Simulation summary

Within r2SCAN meta-GGA, HfTiTa2Si8 (Pm) is found to have a unit-cell parameter a of 7.136 angstrom, a unit cell dimension b of 3.584 angstrom, a lattice parameter c of 7.263 angstrom, a mass density of 7.495 g/cm³, an average nearest-neighbor distance ⟨dNN⟩ of 2.515 angstrom and a β (conventional cell) of 104.2 degrees.

In experiments on HfO2 (P21/c), a = 5.117, b = 5.175, c = 5.291 Å (on the paper's own axes). In experiments on unstrained HfO2 (monoclinic, baddeleyite type, P21/c), the density is 10.108 g/cm³ (298 K, X-ray density). Within DFT (PBE), baddeleyite-type HfO2 (-1.5% biaxial strain parallel to (100)) is found to have a unit-cell parameter a of 5.225 angstrom, a unit cell dimension b of 5.139 angstrom, a lattice parameter c of 5.263 angstrom, a mass density of 10.04 g/cm³, an average nearest-neighbor distance ⟨dNN⟩ of 2.084 angstrom and a maximum first-shell bond length around hafnium of 2.244 angstrom.

In the lab, Al2O3 (C2/m) shows a = 11.795, b = 2.91, c = 5.621 Å (powder, diffraction structure refinement, on the paper's own axes) and a density of 3.6 g/cm³ (θ, approximate value). Within DFT (PBE), theta-Al2O3 is found to have a unit-cell parameter a of 11.94 angstrom, a unit cell dimension b of 2.941 angstrom, a lattice parameter c of 5.671 angstrom, a mass density of 3.507 g/cm³, an average nearest-neighbor distance ⟨dNN⟩ of 1.803 angstrom and a β (conventional cell) of 104.0 degrees.

MnS5Zn4 (P3m1, No. 156) was studied in DFT (PBE), where its unit-cell parameter a equals 3.870 angstrom, its lattice parameter c equals 31.77 angstrom, its mass density equals 3.841 g/cm³, its average nearest-neighbor distance ⟨dNN⟩ equals 2.367 angstrom, its shortest Mn–neighbor distance in the first coordination shell equals 2.407 angstrom and its maximum first-shell bond length around manganese equals 2.411 angstrom.